Within OFR2, ScAgZnAl (space group #216) (+1% biaxial strain in the (001) plane) is found to have a computed band gap of 0.00 eV.
Pd2CuSn2 (space group #164) (on the lattice of Pd2AgSn2) was studied in BEEF-vdW, where its computed band gap equals 0.00 eV.
Within HSE06, BaHfIrAl (space group #216) (remark: doubtful: two programs disagree under PBEsol) is found to have a computed band gap of 0.51 eV.
CaCuP (space group #194) was studied in HISS (remark: doubtful), where its computed band gap equals 0.95 eV. As measured, CaCuP (hexagonal, planar Cu-P sheets, P63/mmc) has a band gap of 0.9 eV (film, optical transmission and reflection).
Within r2SCAN, NbMoCo6 (space group P4/mmm) is found to have a computed band gap of 0.00 eV.
NbTaC (space group #11) was studied in WC, where its computed band gap equals 0.00 eV.
GaAl4N5 (space group I4/m) (at 16 GPa) was studied in PBEsol, where its computed band gap equals 3.78 eV.
Ti6Nb2CN (space group #225) was studied in r2SCAN, where its computed band gap equals 0.00 eV.
Within GLLB-SC, rock-salt calcium telluride (space group #225) (-3.6% biaxial strain in the (001) plane, other dimensions held) is found to have a computed band gap of 2.53 eV. As measured, unstrained CaTe (Fm-3m) has an optical gap of 4.1 eV.
VMn2Zn (space group P4/mmm) was studied in r2SCAN+rVV10 (remark: doubtful), where its computed band gap equals 0.00 eV.
Mg2Cd4S3Se3 (space group #156) was studied in r2SCAN, where its computed band gap equals 1.58 eV.
ordered KAl0.5In0.5O2 (space group #10) (on the lattice of K2ScInO4) was studied in r2SCAN+D3(BJ), where its computed band gap equals 2.92 eV.